DFT results

* Ba4Pt2Bi (I-42d, No. 122): r2SCAN+rVV10 volume 35.5 Å³ per atom
* weberite-type La3NbO7 (Pnma, No. 62): DFT (r2SCAN) volume 15.1 Å³ per atom; vs measured: volume = 14.94 Å³/atom (diffraction)
* Ag11V4O16 (P1): r2SCAN+U volume 14.7 Å³ per atom
* CdAl2GeAs4 (P-42m): DFT (r2SCAN) volume 24.0 Å³ per atom
* KInS2 (P2_12_12_1, No. 19): r2SCAN+rVV10 volume 27.6 Å³ per atom; vs measured: KInS2 (C2/c): volume = 27.91 Å³/atom (diffraction)
* SrLaPrCo2ThO8 (Cm, No. 8): hybrid DFT (HSE06) volume 14.0 Å³ per atom
* VMoC (P31m, No. 157): DFT (r2SCAN) volume 11.6 Å³ per atom
* AlW3Te6 (Imm2, No. 44): r2SCAN+rVV10 volume 25.3 Å³ per atom
* Ni5Sb4O15 (P-3, No. 147): DFT (r2SCAN) volume 10.7 Å³ per atom
* BaSi (P2_12_12_1, No. 19): r2SCANh volume 31.3 Å³ per atom; vs measured: BaSi (Cmcm): volume = 30.97 Å³/atom (diffraction)
* Pd11Ag24Te (Cm, No. 8): DFT (r2SCAN) volume 16.7 Å³ per atom
* GdAg24AlRh6F48 (P1, No. 1): DFT (r2SCAN) volume 13.9 Å³ per atom
* Sc2BiO (P4/nmm, No. 129): r2SCAN+rVV10 volume 18.5 Å³ per atom
* K3W4O12 (Im-3m, No. 229): DFT (r2SCAN) volume 12.4 Å³ per atom
* RaTa2Se4 (Pbcm, No. 57): r2SCAN+rVV10 volume 25.5 Å³ per atom
* CsPd14AgBS2 (P3, No. 143): DFT (r2SCAN) volume 18.1 Å³ per atom